DFT results

Formula, Space group, System, Theory, Remark, Top optical phonon [cm-1], lab value
ordered Li3Cd0.5Zn0.5, "R-3m, #166", -, GGA-PBEsol, without LO-TO splitting, 411, -
ZnO (zinc oxide), "F-43m, #216", uniaxial strain ∥ [111]: +1.6%, rigid-ion Morse (force field), without LO-TO splitting, 465, "unstrained ZnO (P63mc): highest zone-centre phonon = 551.7 cm⁻¹ (single crystal, 10 K, inelastic neutron scattering)"
α-PbO, P4/nmm, -, LDA, without LO-TO splitting, 429, -
CsCl-type CdY, -, -, PET-MAD-S 1.6 (machine-learned potential), without LO-TO splitting, 131, -